Computed values

[r2SCAN] Ge1 O4 Sn1 (#150), at 0.5 GPa: computed smallest direct gap = 2.898 eV
[PBEsol] TiZrN2 (P-6m2): volume = 11 Å³/atom
[PBEsol] CuAu-ordered Ga₂AsSb, +1% uniaxial strain along [001], other dimensions held: energy relative to the unstrained cell = 0.739 meV/atom, uniaxial stress, positive in tension = 0.921 GPa
[PET-OMat-S (machine-learned potential)] Ga2 In1 N3 (#186), +1% uniaxial strain along [11-20]: energy relative to the unstrained cell = 0.923 meV/atom, uniaxial stress, positive in tension = 2.201 GPa
[r2SCAN] Li4AgF5 (I4/mmm): computed smallest direct gap = 3.077 eV
[PET-MAD-S 1.6 (machine-learned potential)] InN (indium nitride): elastic constant C44 = 48.50 GPa, Poisson's ratio (Hill average) = 0.327, Vickers hardness (empirical estimate) = 8.240 GPa, longitudinal speed of sound in a polycrystal = 5.552 km/s, transverse speed of sound in a polycrystal = 2.816 km/s, elastic Debye temperature = 376.5 K; vs observed: nanoindentation hardness = 8.8 GPa (295 K, nanoindentation on the basal faces), Debye temperature = 660 K (wurtzite, calorimetric, calorimetry); InN (P63mc): C44 = 55 GPa (film, grazing-incidence inelastic x-ray scattering)
[LDA] C3 Ge1 Ta4 (#215), +0.5% uniaxial strain along [001]: density of states within about 0.2 eV of the Fermi level = 0.363 states/eV per atom, energy relative to the unstrained cell = 0.164 meV/atom, uniaxial stress, positive in tension = 0.747 GPa
[PBEsol] MoW2S6, sheet (remark: without LO-TO splitting): top optical phonon = 454 cm-1
[PBEsol] Mg1 O8 Si1 V2 (#38): hole mass (harmonic mean over directions) = 2.515 m_e
[SCAN] CoRu (R-3m), on the lattice of CoFe: density of states within about 0.2 eV of the Fermi level = 1.039 states/eV per atom, mean Fermi velocity = 5.022 10⁵ m/s, largest spin moment on one atom = 1.270 μB
[LDA] Ba2 Ca1 O9 Pb3 (#164): density of states within about 0.4 eV of the Fermi level = 0.412 states/eV per atom
[MACE-MPA-0 (machine-learned potential)] Al1 Au1 Mg1 (#216) (remark: without LO-TO splitting): top optical phonon = 245 cm-1
[GW (G₀W₀@PBE)] Ge2 S1 Se1 (#166), at 0.5 GPa (remark: doubtful: the gap is so narrow that the bands may be crossed or inverted): computed band gap = 0.0 eV; vs observed: Ge2 S1 Se1 (alloy, Pnma) at ambient pressure: band gap = 1.28 eV (optical absorption)
[PET-OMAD-S (machine-learned potential)] Hf1 Mo1 Se2 Te2 (#10) (remark: doubtful: it includes the strain energy of another functional's geometry): energy of formation = -0.6 eV/atom
[r2SCAN] ScTaO4 (Cmmm) (remark: doubtful: it includes the strain energy of another functional's geometry): energy of formation = -3.4 eV/atom
[PET-MAD-S 1.6 (machine-learned potential)] Al5P2As2Sb (Imm2): shear modulus (Hill average) = 39.33 GPa, Young's modulus (Hill average) = 98.97 GPa, Poisson's ratio (Hill average) = 0.258, Vickers hardness (empirical estimate) = 5.939 GPa, longitudinal speed of sound in a polycrystal = 5.989 km/s, transverse speed of sound in a polycrystal = 3.419 km/s
[r2SCAN+rVV10] Mo1 S4 W1 (#51), at 3 GPa: mean electron mass = 0.58 m_e
[r2SCAN] Ru2 Ta1 Ti1 (#225): Poisson's ratio (Hill average) = 0.345, longitudinal speed of sound in a polycrystal = 5.562 km/s, transverse speed of sound in a polycrystal = 2.703 km/s, elastic Debye temperature = 365.7 K
[HSE06@PBE] BiSb3Se6, sheet, +0.75% biaxial strain in its plane: electron affinity = 4.8 eV
[SevenNet-0 (machine-learned potential)] Al2 Bi1 O6 Sc1 (#146): volume = 11 Å³/atom
[PBE] Hf1 Nb1 O4 (#65): density = 7.488 g/cm³, mean distance to the nearest neighbour = 2.065 Å, lattice constant a = 6.840 Å, lattice constant b = 6.970 Å, lattice constant c = 3.120 Å, mean distance from the Hf site to its 6 nearest neighbours = 2.085 Å
[PET-OMat-S (machine-learned potential)] Na1 Nb1 Se2 (#194): shear modulus (Hill average) = 37.70 GPa, Young's modulus (Hill average) = 94.92 GPa, elastic constant C11 = 128.0 GPa, elastic constant C12 = 54.27 GPa, elastic constant C13 = 29.79 GPa, elastic constant C33 = 112.3 GPa
[PBE] Na2Ca2AsSb (P4mm) (remark: doubtful): hole mass (harmonic mean over directions) = 1.680 m_e
[LDA] O8 Si1 Sn3 (#148): elastic constant C33 = 488.2 GPa, elastic constant C44 = 106.7 GPa, Poisson's ratio (Hill average) = 0.286, longitudinal speed of sound in a polycrystal = 7.649 km/s, transverse speed of sound in a polycrystal = 4.189 km/s, elastic Debye temperature = 649.9 K